Calculated properties

compound	space group	system	method	remark	result	lab value
MoSeTe	P$\bar{3}$m1	atomically thin sheet, 3-layer slab	RPBE	-	conduction-band effective mass 0.58 m0	-
HfTi2Nb3N6	C2/m	-	MACE-MPA-0 (machine-learned potential)	-	mean atomic volume 11 Å3/atom	-
Li$_{2}$NbBiO$_{6}$	R$\bar{3}$	(11$\bar{2}$0) surface, 5.3-Å-thick slab	DFT-PBE	-	electron affinity χ 5.7 eV	-
Cu	-	(111) surface, 6.3-Å-thick slab	DFT (LDA)	-	surface energy 1.8 J/m²	Cu (Fm-3m): mean surface energy = 1.67 J/m² (solid-vapour, used for boundary data at 1065 C)
PbSnSTe	R3m	(11-20) surface, 8.6 Å film	DFT (LDA)	-	surface energy 0.4 J/m²	-
V$_{2}$W$_{2}$MoC$_{3}$N$_{2}$	Cm	sulfur atom occupying a carbon lattice site (next to 2 Mo, 1 V and 3 W), doped with 11.1% sulfur	DFT (r2SCAN)	-	a-axis length 12.25 Å; cell parameter along the b axis 2.883 Å; cell length c 5.678 Å; avg. dopant–NN distance (6 neighbors) 2.272 Å; volume change per atom 2.867 %	-
TaS$_{2}$	R$\bar{3}$m	atomically thin sheet, 5-layer slab	rSCAN	-	vacuum work function 5.2 eV	TaS2 (P63/mmc): work function = 5.6 eV
SiO2	C2	neutral Cu interstitial, 36-atom cell	DFT-PBEsol	-	calculated max. energy gap near E$_{F}$ 1.117 eV; calculated E$_{gap}$ (HOMO-LUMO) 0.177 eV	undoped SiO2 (phase not stated): band gap = 9.0 eV (300 K)
MgO	-	(110) surface, 13.4-Å-thick slab	HSE06@PBE	-	calculated band-gap energy 3.7 eV	bulk MgO (Fm-3m): band gap = 7.7 eV (approximate)
Ge$_{6}$SiC	P3m1	-	DFT-PBEsol	-	a-axis length 3.803 Å; cell length c 12.55 Å; mass density 5.026 g/cm³; mean nearest-neighbour (NN) spacing 2.262 Å; smallest interatomic separation 1.981 Å	-
BiSb$_{3}$Se$_{2}$Te$_{4}$	Cm	atomically thin sheet, 2-layer slab	PBE+D3(BJ)	-	mean nearest-neighbour (NN) spacing 2.979 Å; thickness t measured between outermost atomic centres 17.01 Å; average spacing between adjacent layers 9.880 Å	-
ZrGeO$_{4}$	Cmmm	(010) surface, 10.0-Å-thick slab	DFT-PBEsol	-	electron affinity χ 6.3 eV	-
InAlO$_{3}$	R3c	-	MACE-MPA-0 (machine-learned potential)	-	mean atomic volume 11 Å3/atom	-
3R-GaSe	-	atomically thin sheet, 3-layer slab	DFT (LDA)	-	cleavage energy 0.2 J/m²	-
3R-NbS$_{2}$	-	atomically thin sheet, 2-layer slab	optB88-vdW	-	cleavage energy 0.5 J/m²	-
ordered Mg$_{0.25}$Hg$_{0.75}$S	P3m1	-	MACE-MPA-0 (machine-learned potential)	-	mean atomic volume 26 Å3/atom	-
MgPb$_{3}$	P$\bar{6}$m2	(11$\bar{2}$0) surface, 7.0-Å-thick slab	DFT-PBEsol	doubtful	density of states within about 0.2 eV of the Fermi energy 0.509 states/eV per atom	-
HfSeTe	-	atomically thin sheet	MS2	doubtful	density of states within about 0.4 eV of the Fermi energy 0.168 states/eV per atom	-
SnSb	P6$_{3}$/mmc	-	DFT-PBE	-	calculated band-gap energy 0.0 eV	SnSb (alloy, R-3m): band gap = 0 eV (metallic, no gap)
HfWO$_{4}$	Pc	-	AM05	doubtful: it includes the strain energy of another functional's geometry	E$_{f}$ -2.5 eV atom⁻¹	-
NbWS$_{3}$Te	P3m1	arsenic atom occupying a sulfur lattice site (site 1 of 3), substituted fraction x = 1/12	DFT (LDA)	doubtful: it includes the strain energy of another functional's geometry	substitution energy E$_{sub}$ 1.9 eV	-
α-LiAlO$_{2}$	R$\bar{3}$m	-	HSE06@PBE	-	calculated band-gap energy 8.3 eV	-
Cu$_{3}$Sn	P6$_{3}$/mmc	(0001) surface, 4.2-Å-thick slab	LDA (VWN)	-	calculated band-gap energy 0.0 eV	bulk Cu3Sn (phase not stated): band gap = 0 eV (a metal, no gap)
TiFeB$_{2}$	Pmn2$_{1}$	(100) surface, 7.5-Å-thick slab	DFT-PBE	not the ground state	density of states within about 0.2 eV of the Fermi energy 0.558 states/eV per atom; spin polarization P close to the Fermi level -9.46 %; maximum local spin moment 1.234 μ_B	-